DFT-r2SCAN run on Hf2Fe3Sn in P63/mmc, neutral Fe vacancy, 36-atom cell (remark: doubtful) finished: net magnetic moment of the simulation cell (spin only) = 26.96 μB
DFT-r2SCAN run on V2Sn3S10 in C2/m, sheet, 2 layers finished: net magnetic moment μ = 0.13 μB per atom
AM05 run on monoclinic Ga5AlP2As4 in Cm, monoclinic finished: hole effective mass (harmonic mean over directions) = 0.167 m_0
r2SCAN+D3(BJ) run on CuAlTe2, neutral Al vacancy in a sheet, 36-atom cell, from the pure elements (remark: doubtful) finished: ΔE_f = 2.00 eV
DFT-HSE06 run on Mg3Ni5O8 in R-3m, Cu substituting for Ni (site 1 of 3), 1 in 10 (remark: not the ground state; doubtful) finished: calculated largest energy gap near the Fermi level = 2.192 eV, calculated occupied-unoccupied gap = 0.000 eV, net magnetic moment of the simulation cell (spin only) = 17 μB, largest on-site spin moment = 1.732 μB
r2SCAN+D3(BJ) run on rhombohedral sodium platinum iodide (Na2PtI6) in R-3, rhombohedral, free-standing 2D crystal, 1-layer finished: electron affinity χ = 4.91 eV
BEEF-vdW run on tetragonal strontium rhodium silver antimonide (Sr2Rh3AgSb4) in P-4m2, tetragonal, neutral antisite Rh on the Sb sublattice (Rh_Sb) (site 2 of 3), 30-atom simulation cell finished: density of states within about 0.4 eV of the Fermi energy = 0.652 states/eV per atom
DFT-r2SCAN run on tetragonal intermetallic Mg2NiGa8 in P4/mmm, tetragonal, neutral vacancy on the Ga sublattice (V_Ga) (site 1 of 3), 33-atom cell, chemical potentials of the pure elements finished: ΔE_f = -0.22 eV
AM05 run on Mg2C3 in Pnnm, Re substituting for Mg, 1 in 16 (remark: doubtful: it includes the strain energy of another functional's geometry) finished: energy of substitution = 4.07 eV
DFT-r2SCAN run on triclinic Ga6PAs2Sb3 in P1, triclinic, Sn atom occupying a Sb lattice site (Sn_Sb) (site 3 of 3), 1/6 substitution finished: unit cell dimension a = 4.098 Å, unit-cell parameter b = 7.209 Å, lattice constant c = 11.03 Å, mean dopant-site bond length (CN = 4) = 2.597 Å, change in cell volume per atom = -0.414 %
PET-OMAD-S (machine-learned potential) run on orthorhombic intermetallic CaAuIn in Pnma, orthorhombic finished: volume per atom = 23.3 Å³/atom [lab value: volume = 23.72 Å³/atom (diffraction)]
DFT-r2SCAN run on orthorhombic intermetallic AgCuAu2Sn2 in Immm, orthorhombic, (001) facet, 13.5 Å slab (remark: doubtful) finished: density of states within about 0.2 eV of the Fermi energy = 0.369 states/eV per atom
r2SCAN+D3(BJ) run on trigonal potassium silver ruthenium fluoride (KAgRuF6) in P312, trigonal, neutral interstitial Ag (Ag_i), 27-atom cell, chemical potentials of the pure elements (remark: doubtful: it includes the strain energy of another functional's geometry) finished: ΔE_f = 0.80 eV
DFT-HSE06 run on tetragonal intermetallic Sc4FeRh3 in I4/mmm, tetragonal, (100) facet, 6.7 Å slab finished: workfunction = 4.16 eV
vdW-DF2 run on tetragonal intermetallic Y3Al2 in P4/mbm, tetragonal, neutral antisite Al on the Y sublattice (Al_Y) (4-fold site), supercell of 30 atoms, under aluminum-rich conditions (remark: doubtful: it includes the strain energy of another functional's geometry) finished: ΔE_f = -1.14 eV
TM run on triclinic LuWO4Cl in P-1, triclinic, Te atom occupying a Cl lattice site (Te_Cl), 1/4 substitution finished: net magnetic moment of the simulation cell (spin only) = 1 μB, largest on-site spin moment = 0.452 μB
r2SCAN+D3(BJ) run on W2Mo3S10 in Cm, sheet, 2 layers finished: ⟨d_NN⟩ = 2.401 Å, vertical distance between the top and bottom atoms = 9.309 Å, average interlayer spacing = 6.187 Å
HSE12s run on CoSn2, (100) film, about 13 Å thick finished: density of states within about 0.2 eV of the Fermi energy = 0.453 states/eV per atom
DFT-PBEsol run on Ni6In2N in Fm-3m (remark: doubtful: the average over energy may be far from the value at the Fermi level itself, and can even change the other way) finished: density of states within about 0.4 eV of the Fermi energy = 0.620 states/eV per atom
HISS run on Zn2SiO4 in I-42d finished: calculated largest energy gap near the Fermi level = 5.738 eV, calculated occupied-unoccupied gap = 5.738 eV [lab value: Zn2SiO4 (willemite, R-3): band gap = 5.4 eV]
DD-r2SCANH run on cubic intermetallic ScRhZn4 in F-43m, cubic, W atom occupying a Sc lattice site (W_Sc), 1/4 substitution (remark: doubtful: the k-mesh, or the interpolation on it, may be too coarse) finished: calculated occupied-unoccupied gap = 0.099 eV
DFT-r2SCAN run on ZrNiAl in P-62m, (10-10) surface, 17.8 Å film finished: surface formation energy = 2.28 J/m^2
DFT-PBEsol run on rhombohedral Sn3Ge2C3 in R3m, rhombohedral finished: energy of mixing ΔE_mix (reference states: Sn3Ge5 and Sn3C5, both in space group P-43m) = 63.01 meV per atom
DFT-r2SCAN run on HfZr2Cu in P4/mmm, (110) surface, 4.4 Å film finished: surface formation energy = 1.63 J/m^2